DFT results

Crystal	Space group	Case	Theory	Remark	Result	experimental value
Mn4N3	I4/mmm, no. 139	(100) slab	r2SCAN	-	surface energy per unit area 0.8 J/m^2	-
Bi2Ge3Te6	R3m, no. 160	-	r2SCAN+rVV10	-	magnetization M 0.0 μB/atom	-
Zr4CoPd	I422, no. 97	-	r2SCAN	-	E_f -0.3 eV per atom	-
BiFeO	P2/c, no. 13	neutral missing O atom (v_{O})	r2SCAN+rVV10	-	vacancy-induced change in total magnetic moment 0.42 μB	-
Co3Ga	Fm-3m	-	r2SCAN	-	largest atom-resolved magnetic moment 2.12 μB; magnetisation μ0M 1.28 T; modulus of the electron spin polarization P(EF) 61 %; FM stabilisation energy against the most favourable competing order 73.5 meV per magnetic atom	-
Y3Cu3Sb4	I-43d, no. 220	-	r2SCAN+rVV10	-	magnetization M 0.0 μB/atom	-
Gd(SH)S	R-3m	(0001) surface	r2SCAN+rVV10	-	surface energy per unit area 0.2 J/m^2	-
Ca23CuSn4O32	Amm2, no. 38	(100) slab	r2SCAN	-	surface energy per unit area 0.8 J/m^2	-
Nd2Co13Ru4	R3m, no. 160	(0001) slab	r2SCAN	-	surface energy per unit area 2.1 J/m^2	-
Th5AsSe4	Immm, no. 71	-	r2SCAN+rVV10	-	magnetization M 0.0 μB/atom	-
kesterite Ag2ZnSiSe4	-	-	DD-RSH-CAM with spin-orbit coupling	-	calculated band gap 2.4 eV	-
Nb3O	R-3c	(10-11) surface	r2SCAN	-	surface energy per unit area 2.1 J/m^2	-
Fe4Ga13	C2/m, no. 12	-	r2SCAN	-	largest atom-resolved magnetic moment 1.97 μB; magnetisation μ0M 0.00 T; modulus of the electron spin polarization P(EF) 0.00 %	-
Mn12Ge5	I4/m, no. 87	-	r2SCAN	-	mean atomic volume 16 Å^3/atom	-
moganite (SiO2)	C2/c	-	r2SCAN	-	density 2.63 g cm⁻³; decomposition energy ΔEd (compound minus competing phases) -388 meV atom⁻¹; atomisation energy per atom 6.47 eV per atom	SiO2 (hexagonal): density 2650 kg/m³ (298 K); SiO2 (phase not stated): cohesive energy 6.43 eV per atom (heats of formation)
HfTaC2	I41/amd, no. 141	-	r2SCAN	-	magnetization M 0.0 μB/atom	-
NaGeP	P63mc, no. 186	(10-13) slab	r2SCAN+rVV10	may be polar	surface energy per unit area 0.8 J/m^2	-
Cu2ZnGeTe3S	Cm, no. 8	interstitial Ni atom (Ni_{i})	the study of a defect (r2SCAN+rVV10, against HSE06's band edges)	-	mid-gap defect formation energy in the most favourable chemical-potential limit 1.68 eV; interstitial formation energy at mid-gap (elemental reference) 1.15 eV	-
rhodium diarsenide (RhAs2)	P21/c, no. 14	-	vdW-DF-cx	-	E_f -0.5 eV per atom	-
BiCd4O(BO3)3	Cm, no. 8	-	r2SCAN	-	magnetization M 0.0 μB/atom	-
aluminium orthoborate (AlBO3)	Cc, no. 9	-	r2SCAN	-	mean atomic volume 11 Å^3/atom	AlBO3 (R-3c): volume 7.91 Å³/atom (diffraction)
Bi5Fe2O12	C2/m	(1-11) surface	r2SCAN	-	surface energy per unit area 0.3 J/m^2	-
KTaWO6	R3m, no. 160	-	HSE06	-	calculated band gap 3.2 eV	-
VFe6Ge	P4/mmm, no. 123	-	r2SCAN	-	E_f -0.1 eV per atom	-
PrMnO4	P21/c, no. 14	-	r2SCAN+rVV10	-	density 5.45 g cm⁻³; decomposition energy ΔEd (compound minus competing phases) -37 meV atom⁻¹	-
ScSbS3	P21/m	-	r2SCAN	-	electronic dielectric permittivity εel (r2SCAN meta-GGA) 8.16	-
wolframite-type ScTaO4	P2/c	element: O	r2SCAN, with a core hole	-	mean O 1s core-level binding energy from core-hole calculations 527.75 eV; site-to-site spread in O 1s binding energy (max − min) 0.00 eV	-
Ba8Sr7Bi8CdIn8O48	P1, no. 1	-	HSE06	-	mean atomic volume 14 Å^3/atom	-
Cd2Ga2Se5	P21, no. 4	-	HSE06	-	calculated band gap 2.2 eV	-
CuMg14AlO16	Pmmm	(100) surface	r2SCAN	may be polar	surface energy per unit area 1.0 J/m^2	-
V7Al45	C2/m, no. 12	(20-1) slab	r2SCAN	-	E_ads(H) from r2SCAN -0.58 eV; E_ads(Cl) from r2SCAN -2.04 eV; difference in adsorption energies (H minus Cl) at the r²SCAN level 1.46 eV	-
hafnium zirconate (HfZrO4)	P-4m2, no. 115	Co atom occupying a Hf lattice site (Co_{Hf})	r2SCAN, against HSE06's band edges	-	depth of the donor charge transition level from the CBM 4.58 eV; acceptor ionisation energy (EA − EV) 1.48 eV; deepest defect level measured from the nearest band edge 2.41 eV	-